First-principles data

r2SCAN run on TiTe [P-6m2] finished: calculated density = 6.857 g/cc, average nearest-neighbour interatomic distance = 2.793 angstrom, lattice parameter a = 3.674 angstrom, cell parameter along the c axis = 3.635 angstrom, average nearest-neighbor distance at the 6-coordinate Ti site = 2.793 angstrom
PBEsol run on monoclinic Rb2LaYO4 [P2/m], in the K2LaYO4 lattice finished: CBM effective mass = 0.60 m_e
HSE06 run on monoclinic BaSrSc2F10 [C2] finished: computed Eg = 9.02 eV
r2SCAN run on tetragonal Ti5Mo4Ru [P4/mmm] finished: calculated density = 7.803 g/cc, average nearest-neighbour interatomic distance = 2.701 angstrom, lattice parameter a = 3.121 angstrom, cell parameter along the c axis = 15.82 angstrom, average nearest-neighbor distance at the 8-coordinate Ru site = 2.679 angstrom
r2SCAN run on rhombohedral TiNb3Co7Cu [R3m], -3% [11-20] uniaxial strain finished: mean lateral strain ε_lat = 0.897 %
PBEsol run on monoclinic ZrMnO4 [P21/c] finished: volume = 10.8 Å3/atom
SOGGA run on monoclinic In2Cu2Hf2Se5S [Pm], -1.5% [100] uniaxial strain finished: computed smallest direct gap = 0.292 eV
LDA run on rhombohedral ZrPtNi3Pd [R3m] finished: computed Eg = 0.00 eV
rMS-RPBEl run on trigonal Ge5Si10C [P3m1], -1% (0001) biaxial strain finished: electronic DOS in a window of about ±0.4 eV centered on the Fermi energy = 0.055 states/eV per atom
Stillinger-Weber (force field) run on trigonal CdHgZn4Te6 [P3m1] finished: bulk modulus B = 49 GPa
r2SCAN run on monoclinic Ni3Pd2CuSn2 [Pm] finished: average nearest-neighbor distance at the 12-coordinate Pd site = 2.715 angstrom
PBEsol run on B2PN [I-42d] finished: frequency of the lowest Γ-point optical mode (negative values denote imaginary frequencies) = 391.2 cm-1, average high-frequency dielectric constant = 7.864, polarization-averaged long-wavelength refractive index = 2.804, birefringence Δn (ne − no) = -0.007
HSE06 run on Pb7SnSe8 [Fm-3m], +0.5% biaxial strain in the (001) plane finished: calculated density = 7.781 g/cc, average nearest-neighbour interatomic distance = 3.066 angstrom, minimum first-shell coordination distance d_min of Se = 3.042 angstrom, longest Se bond length in the first coordination shell = 3.122 angstrom, lattice strain Δd/d0 of the (001) planes = -0.098 %
LDA run on cubic VFe3 [Pm-3m] finished: ΘD (elastic) = 602.3 K
r2SCAN+D3(BJ) run on triclinic C10H7Sb3 [P-1], external pressure of 1.5 GPa (remark: without LO-TO splitting) finished: highest Γ-point phonon frequency = 3182 cm-1
PET-OMAD-S+D3(BJ) (machine-learned potential) run on triclinic C11H20N2O3 [P1], external pressure of 4 GPa finished: volume = 6.7 Å3/atom; vs lab value: C11H20N2O3 (P1) at ambient pressure: volume 8.64 Å³/atom (298 K, diffraction)
PBEsol run on rhombohedral Sr3N2 [R-3c] finished: computed smallest direct gap = 0.329 eV
HSE06 run on In4Al3P6Sb [R3m], on the lattice of In4Ga3P6Sb finished: computed smallest direct gap = 1.166 eV
PBEsol run on NbW5Mo6 [Immm] finished: electronic DOS in a window of about ±0.4 eV centered on the Fermi energy = 0.504 states/eV per atom
r2SCAN run on cubic Sc3BiN [Pm-3m] finished: ΔEf = -1.13 eV atom⁻¹
SevenNet-0 (machine-learned potential) run on monoclinic ScZr5 [Cm] finished: bulk modulus B = 81 GPa
optB88-vdW run on tetragonal VCr7 [I4/mmm], external pressure of 2 GPa finished: electronic DOS in a window of about ±0.2 eV centered on the Fermi energy = 0.634 states/eV per atom
PBEsol run on monoclinic Ag2B2S2TeSe [C2] finished: static dielectric constant ε0 = 13.0
r2SCAN run on chalcopyrite AgGaS2 [I-42d], +2.4% (100) biaxial strain finished: volume = 21.8 Å3/atom; vs lab value: unstrained AgGaS2 (I-42d): volume 21.30 Å³/atom (diffraction)